First-principles data

With r2SCAN+rVV10, we obtain for CoNi3GeSi3 (R3) a density of states within about 0.2 eV of the Fermi level of 0.303 states/eV per atom.
With OFR2, we obtain for HfTiGe (P-62m) a density of states within about 0.2 eV of the Fermi level of 0.512 states/eV per atom.
With PBEsol, we obtain for Be2HgZnTeSe3 (Cm) (+1.6% biaxial strain in the (001) plane) a volume of 23 Å³ per atom.
With LDA, we obtain for YSc2In3N6 (Cm) (remark: doubtful: it includes the strain energy of another functional's geometry) a formation energy of -1.3 eV per atom.
With PBEsol, we obtain for Nb2TaMo6 (C2/m) a mean distance from the Ta site to its 8 nearest neighbours of 2.763 Å.
Calculations on BeAg2TiTe4 (Ama2) with PET-MAD-S 1.6 (machine-learned potential) yield a formation energy of -0.4 eV per atom.
With PBEsol, we obtain for Ni2Cu (P-3m1) (-1.5% biaxial strain in the (0001) plane) a strain normal to the (0001) plane of 0.952 %.
Calculations on AgMnSe2 (R3m) with HSE06 yield a calculated band gap of 0.0 eV.
With mTASK, we obtain for AuInGeSe2S2 (C2) (+0.8% uniaxial strain along [100]) an electron effective mass of 0.22 electron masses.
In experiments on NaAlSiO4 (calcium ferrite type, Pnma), the bulk modulus is 220 GPa. Calculations on NaAlSiO4 (C2) with SevenNet-l3i5 (machine-learned potential) yield a bulk modulus of 53 GPa.
Calculations on ScHf3C2Se2 (P3m1) with WC yield a calculated band gap of 0.0 eV.
Calculations on NbW5Mo2 (P42/mmc) with PBEsol yield a bulk modulus of 296 GPa.
Measurements on Fe2TlS2 (I4/mmm) find a = 3.755, c = 13.35 Å (X-ray diffraction). Calculations on Fe2TlS2 (I4/mmm) with r2SCAN yield a lattice constant a of 3.656 Å, a lattice constant c of 13.04 Å, a density of 7.244 g/cm³ and a mean distance to the nearest neighbour of 2.397 Å.
Calculations on EuPt (Cmcm) with PBEsol yield a density of 12.50 g/cm³, a mean distance to the nearest neighbour of 2.899 Å, a lattice constant a of 3.932 Å, a lattice constant b of 10.81 Å, a lattice constant c of 4.336 Å and a mean distance from the Pt site to its 9 nearest neighbours of 2.978 Å.
Calculations on K9NTe3 (Pm-3m) with r2SCAN yield a volume of 37 Å³ per atom.
Calculations on NbSnS4 (P2/m) (on the lattice of NbPtS4) with LDA yield a density of states within about 0.2 eV of the Fermi level of 0.455 states/eV per atom.